Calculated properties

GeSiO4 [Cmmm], Cl substituting for O (next to 1 Ge and 2 Si), 1 in 16 by SevenNet-l3i5 (machine-learned potential) => substitution energy 4.51 eV
P2-NaCoO₂ [#194], (112̄0) facet, 4.4 Å slab by PET-OMat-S (machine-learned potential) => surface energy 0.98 J/m²
chalcopyrite CuGaS₂ by rev-vdW-DF2 => volume 19.1 Å³ per atom; vs experiment: volume = 18.75 Å³/atom (diffraction)
cubic SnPb₃S₄ [#221] by PBEsol => volume 25.3 Å³ per atom
tetragonal SiO₂ [#82], (110) facet, 18.8 Å slab by PBE => mean distance to the nearest neighbour 1.612 Å, distance between the film's outermost nuclei 18.26 Å, shortest distance between two atoms 1.527 Å
GaTe, neutral Ga_Te in a sheet, 36 atoms per supercell by PBE => largest spin moment on one atom 0.103 μB
orthorhombic Cd₃SeTe₂ [#44], (100) facet, 4.5 Å slab by WC => calculated smallest direct gap 2.253 eV
trigonal ordered Ge₀.₅SiSn₀.₅C [#156], neutral v_Sn, 24-site supercell, all Δμ = 0 relative to the elemental phases by r2SCAN => formation energy 4.28 eV
hexagonal Mn₂SbBi [#187], (112̄0) facet, 8.4 Å slab by PBE => work function 4.25 eV
monoclinic Na₄SnO₃ [#9] by PBEsol => mean distance from Sn to its 3 nearest neighbours 2.038 Å
Sr2ZrRuO6 [C2/m] by MACE-MPA-0 (machine-learned potential) => volume 13.3 Å³ per atom
CrB-type SrSi [#63] by PBE+D3(BJ) => density of states within about 0.2 eV of the Fermi level 0.351 states/eV per atom